Calculations on ordered Hf0.5Zr0.5O2 (space group I41/a) with HSE03 yield a computed band gap of 5.71 eV.
Calculations on the tetragonal BaO2 (001) surface (space group I4/mmm) (3.5-Å-thick slab) with HSE06@PBE yield a computed band gap of 4.42 eV.
Calculations on FeMnO2 (space group I41/amd) with LDA (VWN) yield a computed band gap of 0.00 eV.
With HSE06@PBE, we obtain for AlSr3N3 (space group P63/m) a computed band gap of 1.41 eV.
With GGA-PBE, we obtain for the SiWN2 (11-20) surface (space group P3m1) (7.2-Å-thick slab) a computed band gap of 0.00 eV.
With revPBE, we obtain for the (11-20) surface of In2GaTe2Se (space group P3m1) (6.3 Å film) a computed band gap of 0.00 eV.
With r²SCAN, we obtain for the MoWO5 (010) surface (space group Amm2) (3.7-Å-thick slab) a computed band gap of 0.00 eV.
With GGA-PBEsol, we obtain for the (11-20) surface of ZnSiN2 (space group R3m) (9.2 Å film) a computed band gap of 1.21 eV.
Calculations on a 2D slab of BiTeI (space group P3m1) (1 monolayer) with r2SCAN+D3(BJ) yield a computed band gap of 1.87 eV. When bulk BiTeI (trigonal polar layered, P3m1) is measured, the band gap is 0.36 eV (optical spectroscopy).
With r2SCAN+rVV10, we obtain for TaInS2Se2 (space group Pm) a computed band gap of 0.25 eV.
Calculations on La4O4SSe (space group P2/m) with GGA-PBE yield a computed band gap of 2.74 eV.
With HSE, we obtain for AlB3Sb4 (space group P-43m) a computed band gap of 0.44 eV.